Computed values

Compound & Space group & Case & Theory & Volume [Å³ per atom] & observed \\
\hline
hexagonal intermetallic Hf$_{3}$Ti$_{2}$Ga$_{3}$ & #193 & +2.4% biaxial strain in the (0001) plane & PET-OMAD-S (machine-learned potential) & 18.2 & - \\
trigonal V$_{6}$AsN$_{2}$ & #149 & - & PET-OMAD-S (machine-learned potential) & 12.0 & - \\
PbSb2O6-type CaSb$_{2}$O$_{6}$ & #162 & +0.75% uniaxial strain along [1-100] & PBEsol & 13.5 & unstrained CaSb2O6 (P-31m): volume = 13.27 Å³/atom (294 K, diffraction) \\
trigonal intermetallic MnFe$_{2}$Ni$_{9}$ & #164 & - & PBE & 11.2 & - \\
hexagonal intermetallic LaHg$_{2}$ & #191 & -3% biaxial strain in the (0001) plane & PET-OMat-S (machine-learned potential) & 26.8 & unstrained LaHg2 (P6/mmm): volume = 25.83 Å³/atom (diffraction) \\
Li16Ta2P8O & R-3 & - & PBEsol & 15.7 & - \\
tetragonal ordered Zn$_{0.5}$Hg$_{0.5}$I$_{2}$ & #115 & -1.2% biaxial strain in the (001) plane & PET-OMat-S+D3(BJ) (machine-learned potential) & 37.5 & - \\
TiMoAl4 & Amm2 & +1% biaxial strain in the (010) plane & PET-OMat-S (machine-learned potential) & 15.6 & - \\